Calculated properties

compound & space group & measured & theory & remark & formation energy [eV/atom] \\
\hline
PbSnC2 & P3m1 & - & PBEsol & - & 1.11 \\
zinc blende Sn0.5Ge0.5 & - & - & PW91 & - & 0.02 \\
Ga8Te3Se3S2 & Pm & - & r²SCAN+D3(BJ) & - & -0.58 \\
ordered SrHf0.5Ti0.5O3 & Amm2 & - & PBE & - & -3.26 \\
SnZnSe2 & R-3m & - & PBE & - & -0.39 \\
lautite (CuAsS) & Pnma & formation enthalpy = -64.11 kJ/mol (298 K, EMF with Cu+ solid electrolyte) & WC & - & -0.15 \\
PdMn2 & P-3m1 & - & PBE & not the ground state & 0.17 \\
LuScSi2O7 & C2 & - & RPBE & doubtful: it includes the strain energy of another functional's geometry & -2.94 \\
ordered InSb0.25As0.5P0.25 & P-42m & - & PET-OMat-S (machine-learned potential) & - & -0.18 \\
Sr2Mn2O5 & Pbam & - & PBE+U & - & -2.58 \\
AuGaSeTe & P3m1 & - & PBE+D3(BJ) & - & -0.02 \\
rock salt barium sulfide & Fm-3m & formation enthalpy = -460 kJ/mol, or -2.384 eV/atom (298 K, tabulated standard enthalpy) & PBE & - & -2.11 \\
LaScO3 (lanthanum scandate) & P3m1 & - & SCAN & - & -3.70 \\
TiTa & Pmmn & - & PET-MAD-S 1.6 (machine-learned potential) & - & 0.09 \\
Mn3Co3S8 & R-3m & - & PBEsol & doubtful: it includes the strain energy of another functional's geometry & -0.59 \\
ordered VSi0.75Ge0.25 & Pmmm & - & PBE & - & -0.25 \\
Ge2SbGaS5 & P3m1 & - & LDA & - & -0.43 \\
CrSi (chromium monosilicide) & F-43m & CrSi (P213): formation enthalpy = -15 kcal/mol (298 K) & SCAN & doubtful: it includes the strain energy of another functional's geometry & 0.98 \\
Ca3CTe & Pm-3m & - & PBEsol & - & -0.56 \\
W7Co & Im-3m & - & PBE & - & 0.11 \\
HSbTe3 & R-3 & - & vdW-DF-cx & - & 0.19 \\
Pb2Si2CGe3 & Pm & - & SevenNet-0 (machine-learned potential) & - & 0.41 \\
CuInSi & I4mm & - & PET-OMat-S (machine-learned potential) & doubtful: it includes the strain energy of another functional's geometry & 0.26 \\
LiGaO2 (lithium gallate) & P63/mmc & - & r2SCAN & - & -1.97 \\
TaOTe & Pmn21 & - & PBE & - & -1.23 \\
TaSnTe4 & P2/m & - & PW91 & doubtful: it includes the strain energy of another functional's geometry & -0.21 \\
Mo6GaBi & Pm-3 & - & rev-vdW-DF2 & doubtful: it includes the strain energy of another functional's geometry & 0.19 \\
ordered Sc0.5In0.5N & Cmmm & - & r2SCAN & - & -1.03 \\
ordered Hg0.25Zn0.75Se & Cm & - & PBE & - & -0.53 \\
YAl3N4 & R-3m & - & MACE-MPA-0 (machine-learned potential) & - & -1.17 \\
ordered Ba0.5Ca0.5TiO3 & Amm2 & - & SevenNet-l3i5 (machine-learned potential) & - & -3.10 \\
Pt3TeSe5 & P3m1 & - & r²SCAN+rVV10 & doubtful: it includes the strain energy of another functional's geometry & -0.42 \\